Computed values

Crystal & Symmetry & System & Method & Remark & Result & experimental value \\
\hline
CdGeBr6 & R-3 & - & PBEsol & - & E$_f$ -0.7 eV per atom & - \\
La$_2$Ir$_3$Ge & #166 & - & PBEsol & - & C$_{33}$ 281.6 GPa; C$_{44}$ 9.16 GPa; isotropic Poisson ratio (VRH) 0.397 & - \\
Ti3AlN2 & P63/mmc & - & SevenNet-l3i5 (machine-learned potential) & - & C$_{44}$ 88.48 GPa; isotropic Poisson ratio (VRH) 0.284; longitudinal sound speed in the polycrystalline material 8.409 km/s; polycrystalline shear wave velocity 4.615 km/s; Θ$_D$ (elastic) 669.3 K & - \\
Ta$_8$MnMo & #2 & at p = 7.5 GPa & r²SCAN & - & softest optical mode frequency at q = 0 (negative if unstable) 113.4 cm⁻¹ & - \\
hexagonal Gd$_2$O$_3$ & - & applied [1-100]–[0001] shear of +2.25% & PBEsol & without LO-TO splitting & highest phonon wavenumber at q = 0 (without LO–TO splitting) 476 cm⁻¹ & unstrained Gd2O3 (Ia-3): highest zone-centre phonon = 569 cm⁻¹ (powder, Raman) \\
Nb3In & Cmcm & - & PET-OMat-S (machine-learned potential) & - & E$_f$ 0.0 eV per atom & - \\
Sn$_6$SiO$_8$ & #216 & applied [110]–[001] shear of +1.12% & r2SCAN+D3(BJ)-ATM & - & mean electronic dielectric constant ε$_∞$ 4.931 & - \\
Sc$_2$RuSn & #123 & - & PBEsol & without LO-TO splitting & highest phonon wavenumber at q = 0 (without LO–TO splitting) 279 cm⁻¹ & - \\
MnTe & Cmc21 & +1.2% biaxial strain in the (100) plane & HSE06 & - & Γ-point frequency of the computational cell's topmost phonon branch 185.6 cm⁻¹; max. atomic spin moment m$_s$ 4.628 Bohr magnetons; strain energy 1.616 meV/atom; mean biaxial stress (tension positive) 0.667 GPa & unstrained MnTe (hexagonal NiAs type, P63/mmc): ordered moment = 4.8 μB (for Mn, neutron diffraction) \\
Mg$_6$Al$_2$N & #225 & - & SCAN+rVV10 & - & volume per atom 18 A^3/atom & - \\
ordered Ca$_3$Mg$_{0.5}$Cd$_{1.5}$Al & #107 & - & SOGGA & - & E$_f$ -0.2 eV per atom & - \\
KBeBr$_3$ & #36 & - & HSE06 & - & density ρ 2.930 g cm⁻³; mean distance to the closest neighbouring atom 2.407 angstrom; a-axis length 7.307 angstrom; b 14.80 angstrom; cell parameter along the c axis 6.031 angstrom; average distance between K and its 8 nearest neighbours 3.599 angstrom & - \\
monoclinic Cu2SiS3 & Cc & - & LDA & - & calculated minimum direct band gap 1.165 eV & band gap = 2.56 eV (powder) \\
Ga5BSb6 & Pmm2 & - & r2SCAN+D3(BJ)-ATM & - & volume per atom 26 A^3/atom & - \\
K$_4$AuI$_2$Cl & #10 & - & PBEsol+D3 & - & E$_f$ -1.4 eV per atom & - \\
Sc$_2$TiO & #194 & at the lattice parameters of Sc$_2$ZrO & PBEsol & - & calculated VBM–CBM gap 0.0 eV & - \\